Compound & Symmetry & System & Functional & Remark & Result & measured \\
\hline
Mg$_{3}$Pb$_{2}$SiCl$_{18}$ & - & 2D slab & PBEsol+D3(BJ) & - & ΔE$_{f}$ -1.33 eV atom⁻¹ & - \\
RuPd$_{2}$NiSi$_{4}$ & Pm & uniaxial strain ε = -2.4% along [100] & PBEsol & - & length of lattice vector a 5.463 Å; b lattice parameter 3.179 Å; c 6.191 Å; volumetric mass density 7.489 g/cc; ⟨d$_{NN}$⟩ 2.365 Å; d$_{min}$(Ni–first shell) 2.325 Å & - \\
Y$_{2}$AlSi$_{2}$ & Immm & uniaxial strain ε = +4.5% along [010] & r2SCAN & - & cell volume per atom 20.8 Å³/atom & unstrained Y2AlSi2 (Immm): volume 20.17 Å³/atom (diffraction) \\
ScNbO4 & Cmmm & +1.2% biaxial strain in the (010) plane & PBE & - & cell volume per atom 12.3 Å³/atom & - \\
Ge$_{4}$S$_{2}$SeTe & Pm & (001) biaxial strain, ε = +1% & PBE0@PBE & - & computed minimum direct energy gap 1.857 eV & - \\
W3MoS8 & Imm2 & -1% biaxial strain in the (010) plane & GFN1-xTB (tight binding) & - & computed electronic band gap 1.61 eV & Mo0.25W0.75S2 (alloy, P63/mmc): optical gap 1.9 eV (1 layer, reflectance contrast at room temperature) \\
NiCoIn & P6$_{3}$/mmc & - & PBEsol & - & ΔE$_{f}$ 0.22 eV atom⁻¹ & - \\
beta-Ti3Au & Pm-3n & +1.6% biaxial strain in the (001) plane & EAM (force field) & without LO-TO splitting & ω$_{max}$(Γ) 383 1/cm & - \\